ZrGe2O6, (10-11) film, about 12 Å thick (on the ordered crystal's own axes), with Se for the outermost O | DFT (LDA) | ionisation energy 6.15 eV
ordered Cd₀.₂₅Zn₀.₇₅S(11-20) surface in R3m, No. 160, 9.6 Å thick film | DFT-PBEsol | ionisation energy 6.05 eV
SrCaMgP₂(010) surface in Cmc2₁, No. 36, 8.2 Å thick film | DFT-r2SCAN | ionisation energy 2.92 eV
Mg₂PbS₃, (11-20) thin film, thickness t ≈ 8 Å (ordered-cell indices), Hg substitution at the outermost Pb sites | MS-PBEl | ionisation energy 5.89 eV
ordered Mg₀.₅Zn₀.₅O(100) surface in Pmma, No. 51, 10.6 Å thick film | HSE12 | ionisation energy 6.35 eV
orthorhombic tin selenide in Pnma, No. 62, free-standing 2D crystal, 3 layers thick | rev-vdW-DF2 | ionisation energy 4.53 eV [measured: SnSe (orthorhombic (GeS-type, Pnma)): ionisation energy = 4.92 eV ((100) face, XPS secondary cut-off)]
SnGeSe₃ in P2₁/c, No. 14, free-standing 2D crystal, 1L | rVV10 | ionisation energy 5.44 eV
VMoTaO₆(100) surface in P-42₁m, No. 113, 4.8 Å thick film | DFT-HSE06 | ionisation energy 6.14 eV
BaZrN₂(100) surface in P4/nmm, No. 129, 4.1 Å thick film | HSE12s | ionisation energy 3.15 eV
RbSbF3Br in P-1, (010) surface, 6.8 Å film | DFT-HSE06 | ionisation energy 6.73 eV
Tl₂ReCl₂Br₄(001) surface in C2/m, No. 12, 5.9 Å thick film | DFT-r2SCAN (remark: not the ground state) | ionisation energy 6.17 eV
LaAuO(101) surface in P4/nmm, No. 129, 7.0 Å thick film | DFT-HSE06 | ionisation energy 3.94 eV
magnesium orthosilicate (Mg₂SiO₄) in Fddd, No. 70, (010)-oriented surface, 4.7 Å thick film | optB88-vdW | ionisation energy 7.48 eV
Ga₅N₂As₂Sb(11-20) surface in R3m, No. 160, 5.6 Å thick film | TM | ionisation energy 4.96 eV
barium oxide (BaO), (10-10) thin film, t ≈ 8 Å, outermost Ba atoms replaced with Ca | PBEsol+SOC | ionisation energy 3.66 eV
MgHgZn₂S₄(11-20) surface in R3m, No. 160, 3.9 Å thick film | DFT (LDA) | ionisation energy 6.42 eV
Ga₅PAs₃Sb(11-20) surface in R3m, No. 160, 4.0 Å thick film | WC | ionisation energy 5.19 eV
lithium peroxide (LiO) in P-6m2, No. 187, (11-20)-oriented surface, 7.8 Å thick film | DFT-PBEsol | ionisation energy 3.83 eV
AgCuIn₂S₄(100) surface in I-42m, No. 121, 14.1 Å thick film | DFT-HSE06 | ionisation energy 6.61 eV
TlInF3 in C2/m, (110) surface, 8.4 Å film | DFT-PBEsol | ionisation energy 6.13 eV
Rb₂ReCl₆(111) surface in Fm-3m, No. 225, 5.7 Å thick film | DFT-HSE06 (remark: not the ground state) | ionisation energy 6.55 eV
Li₂CaBr₄(110) surface in C2/m, No. 12, 8.1 Å thick film | DFT-HSE06 | ionisation energy 7.82 eV
Li₄CaSb₂(11-20) surface in R-3m, No. 166, 9.3 Å thick film | PBEsol+D3(BJ) | ionisation energy 3.96 eV
LuAgTe₂(100) surface in P-42₁m, No. 113, 10.3 Å thick film | r²SCAN+SOC | ionisation energy 5.43 eV